Calculated properties

* AlN (aluminium nitride), +2.25% shear strain between [0001] and [11-20]: r2SCAN+D3(BJ) calculated direct gap Eg,dir 4.936 eV; vs lab value: unstrained AlN (adamantine, P63mc): band gap 6.2 eV (300 K)
* Al3Ga2Sb3As2 in #44: DD-RSH-CAM calculated direct gap Eg,dir 1.351 eV
* CdPb5S5Se in #156, +2% uniaxial strain along [0001]: LDA calculated direct gap Eg,dir 0.583 eV
* zircon-type ScVO4 in I41/amd: AM05 calculated direct gap Eg,dir 2.599 eV; vs lab value: optical gap 3.49 eV (77 K, lowest band of the luminescence excitation spectrum)
* Na2SrSiSSe3 in #8: r2SCAN calculated direct gap Eg,dir 2.799 eV
* SeO2 (selenious anhydride) in #19: HSE06 calculated direct gap Eg,dir 4.760 eV
* ZnAlAsS in R3m, -1.2% biaxial strain in the (0001) plane: MS-B86bl calculated direct gap Eg,dir 1.645 eV
* PbIn2Cl6 in #146: HSE06 calculated direct gap Eg,dir 3.974 eV, mh* (harmonic average over directions) 2.219 mₑ
* InVO4 (indium orthovanadate) in #63, +1.6% uniaxial strain along [100]: TASK calculated direct gap Eg,dir 3.998 eV
* RhRbSe2 in #160: DD-r2SCANH calculated direct gap Eg,dir 1.785 eV
* Sn2CaBr6 in #166, on the lattice of CaPb2Br6: HSE06 calculated direct gap Eg,dir 2.991 eV
* Mg4CsSb3 in #123, at 2 GPa: PBEsol calculated direct gap Eg,dir 0.712 eV
* Sr2SbCl in R-3m: HSE06 calculated direct gap Eg,dir 1.602 eV
* Tl2Ga2S3Se in R3m: HSE06+D3(BJ) calculated direct gap Eg,dir 0.807 eV
* Ag2SrBaAs2 in #164, on the lattice of BaSrAg2P2: HSE06 calculated direct gap Eg,dir 0.767 eV
* Bi4SnS7 in #164: HLE17 calculated direct gap Eg,dir 1.182 eV
* SnCl2 (tin dichloride) in #19, on the lattice of GeCl2: LDA calculated direct gap Eg,dir 2.685 eV; vs lab value: unstrained SnCl2 (Pnma): band gap 3.9 eV
* MgO (magnesium monoxide) in #156, on the lattice of ZnO: HSE06 calculated direct gap Eg,dir 5.245 eV; vs lab value: unstrained MgO (rock salt, Fm-3m): band gap 7.7 eV
* GaInSc2N4 in #65, +1.2% biaxial strain in the (100) plane: PBEsol calculated direct gap Eg,dir 0.508 eV
* AlCuMg2Se4 in #121, +1.5% biaxial strain in the (100) plane: DD-r2SCANH calculated direct gap Eg,dir 3.218 eV
* CuKCl2 in #122, -1.5% biaxial strain in the (001) plane: DD-RSH-CAM calculated direct gap Eg,dir 5.383 eV
* AlGaNP in #26, at 9 GPa: HSE06 calculated direct gap Eg,dir 1.323 eV
* Zn4SSeTe2 in #38: HSE06 calculated direct gap Eg,dir 1.844 eV, mh* (harmonic average over directions) 0.279 mₑ
* AlCu2BSe4 in #82, -1.5% uniaxial strain along [001]: r2SCAN calculated direct gap Eg,dir 1.851 eV